Calculated properties

* Ni3Be2Si2 [R-3m]: r2SCAN computed band gap 0.0 eV
* La3ScAlS7 [P6_3]: r2SCAN bulk modulus 54 GPa
* Ag2ZnGeTe4 [I-4], temperature: 300, bands: hse06, carriers: electrons, doping: 19: AMSET without the carriers' screening of phonons (r2SCAN's bands fitted to HSE06's, with spin-orbit coupling) mobility of electrons at 300 K by AMSET 1630 cm²/(V s), mobility of electrons at 300 K by AMSET along the second-best axis 1471 cm²/(V s), share of polar phonons in the pure crystal's scattering of electrons at 300 K 93 %, rate at which polar phonons scatter electrons in the pure crystal at 300 K 8.2 per ps, mobility with 10¹⁹ electrons per cm³ at 300 K by AMSET 379 cm²/(V s), conductivity with 10¹⁹ electrons per cm³ at 300 K by AMSET 607 S/cm
* Sn4O3S [R3], (3-1-21) surface: r2SCAN+rVV10 surface energy 0.4 J/m2
* Ba2Sr2AsPH2 [P2_1]: r2SCAN+rVV10 bulk modulus 34 GPa
* CoBe8Ga [R-3m]: r2SCAN volume 9 Å³/atom
* CdV2O6 [C2/m], temperature: 300: r2SCAN lattice thermal conductivity along c at 300 K by the Boltzmann equation in r2SCAN 3.11 W/(m K)
* LaMg12 [I4/mmm]: linear response in r2SCAN electron-phonon coupling λ in r2SCAN 0.20
* Cu6TaNbTe8 [F-43m], temperature: 900, bands: hse06, carriers: electrons, doping: 19: derived from AMSET without the carriers' screening of phonons (r2SCAN's bands fitted to HSE06's, with spin-orbit coupling), and from the phonons' Boltzmann equation (r2SCAN) peak figure of merit with electrons at 900 K for the lattice scaled from 300 K 0.84
* Re4Al3(001) slab [P4/nmm]: r2SCAN surface energy 1.8 J/m2
* LiC [Cmcm]: r2SCAN energy of formation 0.1 eV/atom; vs experiment: Li2C2 (Immm): formation enthalpy -59.4 kJ/mol (298.15 K, evaluated thermochemical table)
* Al5(SH)S7 [P1]: r2SCAN bulk modulus 39 GPa
* HoScHg(112) slab [Pnma]: r2SCAN work function 3.6 eV
* Rh2WO6 [P-31m]: r2SCAN+U shear modulus 123 GPa, Young's modulus 320 GPa
* Mg3MnO4 [R-3m]: r2SCAN+U net moment 0.0 μB/atom
* SrNd3Te4 [Pm-3m]: r2SCAN energy of formation -1.7 eV/atom
* wurtzite beryllium sulphide: r2SCAN+rVV10 volume 14 Å³/atom
* AgSbO3 [Fd-3m]: r2SCAN energy of formation -1.2 eV/atom
* Ba4Ir6O19 [I23]: r2SCAN largest atomic moment 0.43 μB, magnetisation 0.00 T, size of the spin polarisation at Fermi level 0.00 %, lead of parallel spins over the best other order -8 meV per magnetic atom
* BaCa6Mg3Sn2Si6O24 [P-3]: HSE06 computed band gap 5.4 eV
* sulvanite-type copper tantalum selenide [P-43m]: r2SCAN volume 23 Å³/atom
* Na5InSe4 [Pbca]: HSE06 computed band gap 2.8 eV
* rhombohedral antimony tritelluride, scheme: MBD-FI, parts: layers: the tool for HSE06 with many-body dispersion exfoliation energy in HSE06 without a dispersion term -0.4 meV/Å²
* SmMnGa [Pnma]: r2SCAN energy of formation -0.5 eV/atom